Computed values

HISS gives SrAg2GaSi in I4mm a calculated band gap of 0.00 eV. r2SCAN+D3(BJ) gives Hf3 S5 Se1 in Cm, no. 8 a calculated band gap of 1.25 eV. In experiments on Hf3 S5 Se1 (alloy, P-3m1), the band gap is 1.73 eV (300 K, optical absorption edge). HSE12s gives a 2D sheet of Pd1 Se3 Sn1 in P2$_1$/m, no. 11 (2L) a calculated band gap of 0.00 eV. hybrid DFT (HSE06) predicts that a (100) slab of Ca1 Cl2 Cs2 I2 in I4/mmm, no. 139 (8.1 Å slab) has a calculated band gap of 4.40 eV. HSE06+D3 gives a sheet of Ga4TeS3 in Cm (2 layers) a calculated band gap of 1.98 eV. hybrid DFT (HSE06) predicts that a (110) slab of Ga4 La9 in I4/m, no. 87 (8.6 Å slab) has a calculated band gap of 0.00 eV. hybrid DFT (HSE06) predicts that a (100) slab of As1 Cu1 In2 S2 in I$\bar{4}$m2, no. 119 (8.1 Å slab) has a calculated band gap of 0.72 eV. DFT (PBEsol) predicts that Al3 Ca3 Ge2 Pd1 in P$\bar{6}$2m, no. 189 has a calculated band gap of 0.00 eV.